CuP₂Ti (P4/nmm) | MACE-MPA-0 (machine-learned potential) | energy of formation -0.63 eV per atom
MgZrCo (Cmcm), at 3 GPa | r²SCAN (remark: without LO-TO splitting) | top optical phonon 297 cm⁻¹
V5Pb (Cmmm) | PBEsol | lowest optical phonon at the zone centre (negative if imaginary) 110.4 cm⁻¹
Mg2Be3S2Se3 (R3m) | r²SCAN | static permittivity 7.7
CsH2I (Pmmn) | AM05 | mean electronic relative permittivity 2.758 | long-wavelength refractive index (mean over directions) 1.661
Pt₃Rh (Pm3̄m) | r2SCAN+rVV10 | density of states within about 0.2 eV of the Fermi level 1.715 states/eV per atom
AgCuIn₂S₄ (I4̄2m) | PBEsol (remark: without LO-TO splitting) | top optical phonon 322 cm⁻¹
ordered Mg₀.₄Hg₀.₆Te (I4̄m2) | SevenNet-l3i5 (machine-learned potential) | bulk modulus 34 GPa
Ag₆F₈Sr (R3̄), -3% strain applied along the [11̄00] axis | r²SCAN | lowest optical phonon at the zone centre (negative if imaginary) 28.74 cm⁻¹
ordered Rb₀.₅K₀.₅SbS₂ (C2), +0.8% (001) biaxial strain | PET-OMat-S+D3(BJ) (machine-learned potential) | lowest optical phonon at the zone centre (negative if imaginary) 44.47 cm⁻¹
ordered BeSiP₁.₅As₀.₅ (C2) | HSE06 | mean electron mass 0.32 electron masses
Zr2Si2TeSe (P4mm), -2% biaxial strain in the (110) plane | HSE06 | lowest optical phonon at the zone centre (negative if imaginary) 92.47 cm⁻¹
Nb (Fddd), external pressure of 6 GPa | HSE06 | volume 17.6 Å³ per atom [lab value: Nb (Im-3m) at ambient pressure: volume = 17.98 Å³/atom (diffraction)]
Al₂SSe₃Zn (Cm) | PBEsol | static permittivity 9.2
Li2CuSbS4 (I-4) | PBEsol | longitudinal speed of sound in a polycrystal 4.396 km/s | transverse speed of sound in a polycrystal 2.264 km/s | elastic Debye temperature 275.8 K
ordered Mg₀.₅Zn₀.₅O (Cmmm) | PET-OMAD-S (machine-learned potential) | volume 12.4 Å³ per atom
ordered Hg₀.₂₅Cd₀.₇₅S₀.₇₅Se₀.₂₅ (R3m) | BEEF-vdW | shear modulus (Hill average) 14.53 GPa | Young's modulus (Hill average) 39.44 GPa | elastic constant C11 70.37 GPa | elastic constant C12 36.23 GPa | elastic constant C13 31.77 GPa
AsBaFeO₆ (P312) | r²SCAN (remark: not the ground state) | density 4.987 g/cm³ | mean distance to the nearest neighbour 1.927 Å | lattice constant a 4.908 Å | lattice constant c 5.811 Å | mean distance from the Fe site to its 6 nearest neighbours 1.849 Å
CuFe₂Pd₃ (P4/mmm), in the Fe₂Pd₃Au lattice | HSE06 | calculated band gap 0.00 eV
Au₃Cl₃Cs₃K₂Rb (Cm) | r²SCAN | static permittivity 5.8
As2Te2Se (Immm) | LDA | density of states within about 0.2 eV of the Fermi level 0.446 states/eV per atom | shear modulus (Hill average) 21.66 GPa | Young's modulus (Hill average) 57.35 GPa | Poisson's ratio (Hill average) 0.324 | longitudinal speed of sound in a polycrystal 3.621 km/s | transverse speed of sound in a polycrystal 1.848 km/s
Rb2H2SSe (Pm) | SevenNet-l3i5 (machine-learned potential) | bulk modulus 8 GPa
Li2TeI6 (R-3) | PET-OMat-S+D3(BJ) (machine-learned potential) (remark: without LO-TO splitting) | top optical phonon 244 cm⁻¹
ordered CuIn₀.₅Al₀.₅Se₂ (I4̄) | PBEsol | volume 22.6 Å³ per atom
ordered Cu₂ZnSiSe₃.₅S₀.₅ (Pm) | optB88-vdW (remark: doubtful: it includes the strain energy of another functional's geometry) | energy of mixing from Cu2ZnSiS4 and Cu2ZnSiSe4 in the Pmn21 structure 0.698 meV/atom
AgCaO₂ (P4/mmm) | PBEsol | density 5.663 g/cm³ | mean distance to the nearest neighbour 2.185 Å | lattice constant a 4.105 Å | lattice constant c 3.131 Å | mean distance from the Ca site to its 8 nearest neighbours 2.581 Å
LuNb₂O₈Y (I4̄) | PBEsol (remark: doubtful) | mean electron mass 2.16 electron masses
paramontroseite O₂V | TPSS | net moment 0.33 μB per atom
Pb5HgTe6 (C2/m) | HSE06 (remark: doubtful: it includes the strain energy of another functional's geometry) | energy of formation -0.38 eV per atom
AuClCs₂ (R3m) | r²SCAN (remark: without LO-TO splitting) | top optical phonon 115 cm⁻¹
GaLaZn (P4/nmm) | PET-OMAD-S (machine-learned potential) | elastic constant C44 12.20 GPa | Poisson's ratio (Hill average) 0.319 | longitudinal speed of sound in a polycrystal 3.763 km/s | transverse speed of sound in a polycrystal 1.940 km/s | elastic Debye temperature 230.6 K
HgLi₂SnTe₄ (I4̄2m) | vdW-DF2 | volume 36.2 Å³ per atom